crystal	space group	system	method	remark	result	measured
SnIn<sub>2</sub>Br<sub>6</sub>	R3, #146	-	HSE06+D3	-	calculated band gap 2.60 eV	-
SnZnCu<sub>2</sub>Te<sub>2</sub>Se<sub>2</sub>	C2, #5	neutral Te vacancy, Te-rich	r2SCAN+rVV10	-	formation energy E<sub>f</sub> 1.73 eV	-
Bi<sub>2</sub>Te<sub>3</sub>	C2/m, #12	-	evGW0	-	calculated band gap 0.55 eV	Bi2Te3 (trigonal, R-3m): band gap 0.13 eV
K2Zn5As4	Cmcm	(010) surface	r2SCAN+rVV10	-	E<sub>surf</sub> 0.64 J/m2	-
(10-10)-oriented C14 Laves phase Ag<sub>2</sub>K surface	-	-	the study of adsorption in BEEF-vdW (on RPBE's structures)	-	standard deviation of the oxygen adsorption energy over the BEEF-vdW ensemble 0.26 eV; BEEF-vdW ensemble standard deviation of the OOH adsorption energy 0.29 eV; BEEF-vdW ensemble spread of the difference between the O* and OOH* binding energies 0.24 eV	-
Sc4AsSe3	I4/mmm	-	DFT-r2SCAN	-	shear modulus 52 GPa; Young's modulus E 130 GPa	-
Zr<sub>15</sub>GeO<sub>32</sub>	P1, #1	-	DFT-r2SCAN	-	shear modulus 86 GPa; Young's modulus E 227 GPa	-
CrVO4-type VPO4	Cmcm	-	DFT-HSE06	-	calculated E<sub>g</sub>^dir 3.21 eV; mass density 3.75 g/cm³; decomposition energy ΔE<sub>d</sub> (compound minus competing phases) -58 meV per atom	-
ThFe5	P6/mmm	(11-20) surface	DFT-r2SCAN	-	E<sub>surf</sub> 2.01 J/m2	-
MoZr<sub>2</sub>O<sub>6</sub>	P-1, #2	-	r2SCAN+U	-	calculated E<sub>g</sub>^dir 1.52 eV	-
ZnGa2O4	R-3	-	DFT-r2SCAN	-	shear modulus 35 GPa; Young's modulus E 96 GPa	ZnGa2O4 (Fd-3m): Young's modulus 227 GPa (polycrystal)
TiHfCN	R3m, #160	-	DFT-r2SCAN	-	shear modulus 195 GPa; Young's modulus E 470 GPa	-
TiTeSe	P3m1, #156	-	optB86b-vdW	-	mass density 5.83 g/cm³; decomposition energy ΔE<sub>d</sub> (compound minus competing phases) -8 meV per atom; D(E<sub>F</sub>) 0.42 per eV per atom	TiTeSe (CdI2 type, P-3m1): density 5.79 g/cm³ (X-ray diffraction)
Al<sub>2</sub>WV<sub>3</sub>C<sub>2</sub>	P6<sub>3</sub>/mmc, #194	-	DFT-r2SCAN	-	B<sub>0</sub> 197 GPa	-
Co<sub>3</sub>Ni<sub>2</sub>O<sub>8</sub>	C2/m, #12	-	DFT-r2SCAN	-	enthalpy of formation -1.16 eV atom⁻¹	-
Fe3Si2	R-3m	-	DFT-r2SCAN	-	cell volume per atom 12.7 Å³ per atom	-
VFeSb	F-43m	(100) surface	DFT-r2SCAN	-	work function Φ 3.59 eV	-
(12-30)-oriented Mo<sub>6</sub>InRbSe<sub>6</sub> surface	P-6, #174	-	DFT-r2SCAN	perhaps lowered by a distortion	E<sub>surf</sub> 0.19 J/m2	-
TiCrBr<sub>6</sub>	P-31c, #163	-	r2SCAN+rVV10	-	mass density 4.36 g/cm³; decomposition energy ΔE<sub>d</sub> (compound minus competing phases) 5 meV per atom; cohesion energy 3.45 eV atom⁻¹	-
WGd<sub>2</sub>O<sub>6</sub>	P2<sub>1</sub>2<sub>1</sub>2<sub>1</sub>, #19	-	r2SCAN+rVV10	the magnetic order is undecided	max. atomic moment 6.87 Bohr magnetons; saturation magnetization 0.00 T; min(E<sub>non</sub>-FM) − E<sub>FM</sub> -1 meV per magnetic atom	-
Ti<sub>15</sub>CrN<sub>8</sub>	Imm2, #44	-	DFT-r2SCAN	-	max. atomic moment 1.90 Bohr magnetons; saturation magnetization 0.00 T; magnitude of the spin polarisation of the Fermi-level density of states 0.00 %; min(E<sub>non</sub>-FM) − E<sub>FM</sub> -7 meV per magnetic atom	-
Ba2CdB6O12	R-3	-	DFT-r2SCAN	-	enthalpy of formation -2.70 eV atom⁻¹	-
Fe<sub>31</sub>Si	Fm-3m, #225	-	DFT-r2SCAN	-	shear modulus 67 GPa; Young's modulus E 179 GPa	-
ZnBa<sub>2</sub>S<sub>3</sub>	Pnma, #62	-	a fit to the RPA's screening (on r2SCAN's bands)	-	range-separation parameter 1.25 Å⁻¹	-